crystal & space group & functional & remark & calculated band gap E$_g$ [eV] & experimental value \\
\hline
Pd$_6$DyNaO$_8$ & Pm$\bar{3}$, #200 & DFT-HSE06 & 4f levels left out & 0.5 & - \\
Mo$_3$Ca$_2$O$_8$ & P6$_3$mc, #186 & DFT-HSE06 & - & 2.8 & - \\
copper tantalum sulfide (Cu$_3$TaS$_4$) & I$\bar{4}$2m, #121 & DFT-HSE06 & - & 1.6 & Cu3TaS4 (P-43m): band gap = 2.75 eV (powder, optical measurement) \\
VMn$_3$N$_4$ & Pm$\bar{3}$m, #221 & DFT-HSE06 & - & 0.0 & - \\
NaGe$_{30}$MoTe$_{32}$ & R3m, #160 & DFT-HSE06 & - & 0.4 & - \\
ZnCu$_2$SiTe$_4$ & Pmn2$_1$, #31 & DFT-HSE06 & - & 1.2 & ZnCu2SiTe4 (stannite, I-42m): band gap = 1.47 eV (300 K, direct) \\
Rb2NaNbO4 & Pmmn & DFT-HSE06 & - & 5.1 & - \\
ordered W$_{0.5}$Mo$_{0.5}$Se$_2$ & Pm, #6 & DFT-HSE06 & - & 1.5 & W0.5Mo0.5Se2 (monolayer, P63/mmc): optical gap = 1.63 eV (monolayer, 12 K, photoluminescence) \\
BeZn$_3$Te$_4$ & P$\bar{4}$3m, #215 & DFT-HSE06 & - & 2.8 & - \\
Al$_3$YC$_3$ & R3m, #160 & DFT-HSE06 & - & 1.3 & - \\
Cs6Ta5NbBrF35 & P1 & DD-r2SCANH with spin-orbit coupling & - & 7.4 & - \\
Ag2ZnSiS4 & Pc & DFT-HSE06 & - & 3.0 & band gap = 3.28 eV (monoclinic, direct) \\